First-principles data

compound & symmetry & system & expt. & method & result \\
\hline
BiNi4O8 & R-3m, rhombohedral & (0001)-oriented surface & - & the study of adsorption in BEEF-vdW (on RPBE's structures) & Bayesian error estimate σ for the adsorption energy of hydrogen (BEEF-vdW) 0.19 eV; Bayesian error estimate σ for the adsorption energy of oxygen (BEEF-vdW) 0.49 eV; σ_BEEF-vdW(ΔE_ads(H) − ΔE_ads(O)) 0.63 eV \\
Al35WN36 & Cm, monoclinic & - & - & DFT-r2SCAN & max. atomic moment 0.98 μ_B; net magnetization 0.00 T; min(E_non-FM) − EFM -1 meV per magnetic atom \\
cubic antiperovskite Mg3SbN & - & neutral N vacancy & - & DFT-r2SCAN & M_tot(with vacancy) − M_tot(pristine) 0.00 μ_B \\
LuPt3B & P4mm, tetragonal & non-spin-polarized & - & DFT-r2SCAN & formation enthalpy -0.98 eV atom⁻¹ \\
Sr2AgAl7 & P4mm, tetragonal & - & - & DFT-r2SCAN & shear modulus 41 GPa; elastic modulus 101 GPa \\
Mg4In2N & I41/amd, tetragonal & - & - & DFT-r2SCAN & formation enthalpy -0.40 eV atom⁻¹ \\
K2Pd2Sb & R-3m, rhombohedral & neutral Sb vacancy, Sb-rich limit & - & DFT-r2SCAN & defect formation energy 3.15 eV \\
La3Cu4Sb4 & Immm, orthorhombic & (114)-oriented surface & - & DFT-r2SCAN & WF 3.60 eV \\
Nd2Te & I4/mmm, tetragonal & - & - & r²SCAN+rVV10 & ρ 7.77 g/cc; decomposition energy ΔEd (compound minus competing phases) -15 meV/atom; total density of states (TDOS) at EF 0.75 per eV per atom \\
CrAl15Sb12As4 & R3m, rhombohedral & - & - & DFT-HSE06 & calculated band gap 0.63 eV \\
orthorhombic SrHfO3 & Pnma, orthorhombic & - & density = 7.6 g/cm³ (orthorhombic perovskite); SrHfO3 (Pnma): band gap = 6.1 eV (film, spectroscopic ellipsometry) & DFT-HSE06 & calculated smallest direct gap 5.86 eV; ρ 7.64 g/cc; decomposition energy ΔEd (compound minus competing phases) -46 meV/atom \\
CuTaO3 & R-3c & - & - & DFT-r2SCAN & formation enthalpy -2.24 eV atom⁻¹ \\
Li2SrSe2 & P-3m1, trigonal & - & - & r²SCAN+rVV10 & total magnetic moment per atom 0.00 μB/atom \\
In2MoO6 & P42/mnm, tetragonal & (100)-oriented surface & - & r²SCAN+rVV10 & surface energy γ 1.10 J m-2 \\
ZrAuZn4 & I-4m2, tetragonal & - & - & DFT-r2SCAN & formation enthalpy -0.16 eV atom⁻¹ \\
CuGaTeS & Cc & - & - & the study of doping limits (r²SCAN, against HSE06's band edges) & upper limit of the Fermi level under n-type doping, measured down from the CBM 0.64 eV; Fermi-level limit for hole doping, measured upward from the top of the valence band -0.23 eV; doping limit (lesser of n-type and p-type) -0.23 eV \\